Computed values

Q: What does PET-OMat-S (machine-learned potential) give for cubic PdCoNi2 [#216] (remark: doubtful: the cell is unstable against strain in DFT)?
A: The single-crystal elastic constant C11 is 122.7 GPa, the single-crystal elastic constant C12 is 201.3 GPa and the single-crystal elastic constant C44 is 101.6 GPa.

Q: What does PBEsol give for β-CuAlO2 ((010) biaxial strain, ε = +2%) (remark: doubtful)?
A: The harmonic average of the effective mass of holes over crystal directions is 8.486 m0.
In the lab, unstrained CuAlO2 (delafossite 3R, R-3m) shows a hole mass of 0.9 m_e (single crystal, in the basal plane, 300 K, ARPES).

Q: What does SCAN give for ZrO2 [P42/nmc]?
A: The V/N is 11.3 Å³/atom.
When it is measured, the volume is 11.16 Å³/atom (diffraction).

Task: estimate the PBEsol result for monoclinic ordered Si0.5Ge2.5N4 [#6] (under uniaxial strain of -1.5% in the [010] direction).
Answer: electron effective mass 0.30 m0

Q: What does PET-OMAD-S (machine-learned potential) give for MgCd2SSe2 [Imm2] (-1.2% biaxial strain in the (001) plane)?
A: The lowest optical phonon frequency at Γ (imaginary shown as negative) is 38.68 cm-1.

Q: What does AM05 give for alpha-CdSO4 ((001) biaxial strain, ε = +3%)?
A: The lowest optical phonon frequency at Γ (imaginary shown as negative) is 49.98 cm-1.

Task: estimate the PET-OMat-S (machine-learned potential) result for tetragonal IrCoNiAl3 [#99].
Answer: lowest optical phonon frequency at Γ (imaginary shown as negative) 114.5 cm-1

Task: estimate the PBEsol result for orthorhombic In2Ga2AsSb3 [#44] (under 0.5 GPa pressure).
Answer: near-Fermi-level density of states (DOS, window half-width ≈ 0.2 eV) 0.474 states/eV per atom